LDA run on ordered HTa0.5Nb0.5S3 (R3) finished: formation enthalpy = -0.74 eV per atom
MACE-MPA-0+D3(BJ) (machine-learned potential) run on PbTi2SnO6 (P4/mmm) finished: formation enthalpy = -2.46 eV per atom
PBE+D3(BJ) run on MgAl2S2Se2 (R-3m) finished: formation enthalpy = -1.13 eV per atom
PBEsol run on NbMoCo6 (P-6m2) finished: formation enthalpy = -0.17 eV per atom
LDA run on InBN2 (P-6m2) (remark: doubtful: it includes the strain energy of another functional's geometry) finished: formation enthalpy = 0.65 eV per atom
r2SCAN+D3(BJ) run on ZnSnO2 (P4/nmm) finished: formation enthalpy = -1.34 eV per atom
PBEsol run on Co6MnO8 (R-3m) (remark: doubtful: it includes the strain energy of another functional's geometry) finished: formation enthalpy = -0.88 eV per atom
rev-vdW-DF2 run on Pb5C4Ge (R3m) finished: formation enthalpy = 1.29 eV per atom
SevenNet-0 (machine-learned potential) run on SrCa6Pb (P4/mmm) finished: formation enthalpy = -0.15 eV per atom
PET-OMAD-S (machine-learned potential) run on ordered Sc0.4Ga0.4Al0.2N (I-4m2) finished: formation enthalpy = -1.16 eV per atom
PW91 run on RuCo11 (Pmm2) (remark: doubtful: it includes the strain energy of another functional's geometry) finished: formation enthalpy = 0.05 eV per atom
PBEsol run on SnWO5 (Pm) (remark: doubtful: it includes the strain energy of another functional's geometry) finished: formation enthalpy = -1.82 eV per atom
PBE run on CdGeAs4C2 (P-6m2) (remark: doubtful: it includes the strain energy of another functional's geometry) finished: formation enthalpy = 0.87 eV per atom
PET-OMat-S (machine-learned potential) run on ordered Sc0.25Ga0.25Al0.5N (P3m1) finished: formation enthalpy = -1.22 eV per atom
MACE-MPA-0 (machine-learned potential) run on Mg4HfSnO8 (P2/m) finished: formation enthalpy = -2.76 eV per atom
PBEsol run on Ba2TiPbO6 (Fm-3m) finished: formation enthalpy = -2.50 eV per atom
PBEsol run on AgCuSn2 (P-3m1) finished: formation enthalpy = -0.04 eV per atom
PET-OMat-S (machine-learned potential) run on Pt2Al3 (P6_3/mmc) finished: formation enthalpy = -0.85 eV per atom [experiment: Pt2Al3 (P-3m1): formation enthalpy -0.9846 eV/atom (quoted from the de Boer and Pretorius compilations)]
optB88-vdW run on MgAg2SiS4 (P1) (remark: doubtful: it includes the strain energy of another functional's geometry) finished: formation enthalpy = -0.75 eV per atom
r2SCAN run on Pt3Al4 (C2/m) (remark: doubtful: it includes the strain energy of another functional's geometry) finished: formation enthalpy = -0.81 eV per atom
rev-vdW-DF2 run on ordered W0.5Mo0.5Se0.25Te1.75 (P3m1) finished: formation enthalpy = -0.20 eV per atom
revPBE run on TaHfSi2 (Pmmn) (remark: doubtful: it includes the strain energy of another functional's geometry) finished: formation enthalpy = -0.33 eV per atom
r2SCAN run on In2GaNAs2 (P3m1) (remark: doubtful: it includes the strain energy of another functional's geometry) finished: formation enthalpy = -0.19 eV per atom
PBEsol run on AuSn2Sb2 (C2/c) finished: formation enthalpy = -0.06 eV per atom
SevenNet-0 (machine-learned potential) run on ordered Ta0.2Nb0.8N (R-3m) finished: formation enthalpy = -0.92 eV per atom
MACE-MPA-0 (machine-learned potential) run on VNi3Si4 (Pm) finished: formation enthalpy = -0.40 eV per atom
PBEsol run on ordered GaP0.5As0.5 (F-43m) finished: formation enthalpy = -0.35 eV per atom
revPBE run on HfSiO4 (hafnium(IV) silicate) (P-4m2) (remark: doubtful: it includes the strain energy of another functional's geometry) finished: formation enthalpy = -2.32 eV per atom [experiment: HfSiO4 (hafnon (zircon structure), I41/amd): formation enthalpy -2050.6 kJ/mol (298 K, drop solution calorimetry)]
PBEsol run on FePt2Ni (P4/mmm) finished: formation enthalpy = -0.19 eV per atom
PET-OMat-S (machine-learned potential) run on ordered AlAs0.5Sb0.5 (P-4m2) finished: formation enthalpy = -0.28 eV per atom
LDA run on Sb2AsClI2 (Pmc2_1) finished: formation enthalpy = -0.46 eV per atom
PBEsol run on GeBi2SeTe3 (Imm2) finished: formation enthalpy = -0.08 eV per atom